First-principles data

## tetragonal germanium(IV) selenide (space group I-42d, tetragonal)
PBE results
unit-cell parameter a: 6.070 Å
cell length c: 9.652 Å
experiment: a = 5.731, c = 9.691 Å (powder X-ray diffraction)

## WC-type niobium(III) nitride
PBE results
unit-cell parameter a: 2.960 Å
cell length c: 2.881 Å
calculated density: 8.119 g cm⁻³
mean distance to the closest neighbouring atom: 2.235 Å
closest atom–atom distance: 2.235 Å
experiment: a = 2.94, c = 2.79 Å (diffraction); NbN (hexagonal): density 8.4 g/cm³

## tetragonal SnSi2 (space group I-4m2, tetragonal)
PBE results
unit-cell parameter a: 4.139 Å
cell length c: 17.63 Å
calculated density: 3.846 g cm⁻³
mean distance to the closest neighbouring atom: 2.512 Å
d_min (non-H atoms only): 2.436 Å

## monoclinic WMo2Se6 (space group Cm, monoclinic), As at the Se position (site 4 of 6), 1 in every 18 substituted
PBE+D3(BJ) results
unit-cell parameter a: 12.57 Å
b-axis length: 3.295 Å
cell length c: 9.817 Å
average distance from the dopant site to its 3 nearest neighbors: 2.547 Å
relative change in volume per atom: -1.251 %

## monoclinic niobium(IV) sulfide (space group Cm, monoclinic)
PBE+D3(BJ) results
unit-cell parameter a: 5.718 Å
b-axis length: 3.301 Å
cell length c: 6.177 Å
calculated density: 4.702 g cm⁻³
mean distance to the closest neighbouring atom: 2.464 Å
average bond length from S to its 3 closest atoms: 2.465 Å
experiment: NbS2 (phase not stated): density 4.6 g/cm³

## trigonal GaAlSb2 (space group P3m1, trigonal)
PBE results
unit-cell parameter a: 4.389 Å
cell length c: 7.222 Å
calculated density: 4.689 g cm⁻³
mean distance to the closest neighbouring atom: 2.691 Å
average bond length from Al to its 4 closest atoms: 2.695 Å

## NbWS3Se, ultrathin sheet
PBE results
unit-cell parameter a: 3.312 Å
b-axis length: 5.739 Å
thickness d from the bottommost to the topmost atom: 3.274 Å

## PdCoO2 delafossite, Cu at the Co position, 1 in every 7 substituted
PBE results
unit-cell parameter a: 2.879 Å
cell length c: 17.86 Å
average distance from the dopant site to its 6 nearest neighbors: 1.993 Å
relative change in volume per atom: 1.290 %

## CoCuAl (space group F-43m), Cd substituting for Al, 1 in 8
PBE results
unit-cell parameter a: 5.588 Å
average distance from the dopant site to its 4 nearest neighbors: 2.499 Å
relative change in volume per atom: 2.214 %

## orthorhombic HfZr3O8 (space group Pmm2, orthorhombic), Y at the Zr position (site 1 of 2), 1 in every 6 substituted
PBEsol results
unit-cell parameter a: 3.626 Å
b-axis length: 7.229 Å
cell length c: 5.158 Å
average distance from the dopant site to its 4 nearest neighbors: 2.249 Å
relative change in volume per atom: 2.233 %

## tetragonal InGaAl2N4 (space group I-4, tetragonal)
PBEsol results
unit-cell parameter a: 4.564 Å
cell length c: 9.056 Å
calculated density: 5.186 g cm⁻³
mean distance to the closest neighbouring atom: 1.934 Å
closest atom–atom distance: 1.892 Å

## TiN (space group P63/mmc), Cl substituting for N, 1 in 18
PBEsol results
unit-cell parameter a: 2.932 Å
cell length c: 5.143 Å
average distance from the dopant site to its 6 nearest neighbors: 2.286 Å
relative change in volume per atom: 3.038 %

## defect chalcopyrite cadmium gallium sulfide (space group I-4, tetragonal), Sb at the Cd position, 1 in every 5 substituted
PBEsol results
unit-cell parameter a: 5.692 Å
cell length c: 9.909 Å
average distance from the dopant site to its 4 nearest neighbors: 2.682 Å
relative change in volume per atom: 2.565 %

## rock-salt scandium(III) nitride (space group Fm-3m, cubic)
PBE results
unit-cell parameter a: 4.506 Å
experiment: a = 4.496 Å (NaCl type, 298 K)

## trigonal Cd5ZnS3Se3 (space group P3m1, trigonal), Sb at the S position (next to 4 Cd), 1 in every 9 substituted
r²SCAN results
unit-cell parameter a: 4.195 Å
cell length c: 20.93 Å
average distance from the dopant site to its 4 nearest neighbors: 2.744 Å
relative change in volume per atom: 1.677 %

## rhombohedral Zn2SeTe (space group R3m, rhombohedral), Bi at the Se position, 25% Bi doping
PBEsol results
unit-cell parameter a: 4.216 Å
cell length c: 20.18 Å
average distance from the dopant site to its 4 nearest neighbors: 2.633 Å
relative change in volume per atom: 3.515 %

## tetragonal Ca4InBi (space group P4mm, tetragonal)
r²SCAN results
unit-cell parameter a: 4.892 Å
cell length c: 8.516 Å
calculated density: 3.945 g cm⁻³
mean distance to the closest neighbouring atom: 3.244 Å
average bond length from Ca to its 12 closest atoms: 3.689 Å

## orthorhombic WGeSi (space group Cmcm, orthorhombic)
PBEsol results
unit-cell parameter a: 4.610 Å
b-axis length: 8.011 Å
cell length c: 4.603 Å
calculated density: 11.12 g cm⁻³
mean distance to the closest neighbouring atom: 2.633 Å
closest atom–atom distance: 2.632 Å

## In2AlSb3 (space group P3m1), Ge substituting for In (site 2 of 2), 12.5% Ge
r²SCAN results
unit-cell parameter a: 4.548 Å
cell length c: 11.08 Å
average distance from the dopant site to its 4 nearest neighbors: 2.736 Å
relative change in volume per atom: -0.459 %

## rhombohedral MgZnO2 (space group R3m, rhombohedral), Cl at the O position (next to 3 Mg and 1 Zn), biaxially strained by +3% in the (0001) plane ({111} in cubic notation), substituted fraction 1/14
PBE results
unit-cell parameter a: 3.369 Å
cell length c: 16.03 Å
average distance from the dopant site to its 4 nearest neighbors: 2.442 Å
relative change in volume per atom: 2.969 %

## Ba3Cd2As4 (space group C2/m)
PBE results
unit-cell parameter a: 17.25 Å
b-axis length: 4.648 Å
cell length c: 7.406 Å
calculated density: 5.652 g cm⁻³
mean distance to the closest neighbouring atom: 2.924 Å
β (conventional cell): 112.1 °
experiment: a = 17.089, b = 4.608, c = 7.304 Å (single crystal, 296 K, single-crystal X-ray diffraction, on the paper's own axes)

## Heusler MnCo2Si (space group Fm-3m)
LDA results
unit-cell parameter a: 5.505 Å
calculated density: 7.996 g cm⁻³
mean distance to the closest neighbouring atom: 2.384 Å
closest atom–atom distance: 2.384 Å
experiment: a = 5.64 Å (L2_1 Heusler, powder X-ray diffraction)

## chalcopyrite copper indium selenide (space group I-42d, tetragonal), Al at the In position, 1 in every 8 substituted
PBEsol results
unit-cell parameter a: 5.746 Å
cell length c: 11.52 Å
average distance from the dopant site to its 4 nearest neighbors: 2.438 Å
relative change in volume per atom: -1.437 %

## tetragonal FeCoNi (space group I4mm, tetragonal)
PBE results
unit-cell parameter a: 2.492 Å
cell length c: 10.85 Å
calculated density: 8.551 g cm⁻³
mean distance to the closest neighbouring atom: 2.487 Å
closest atom–atom distance: 2.484 Å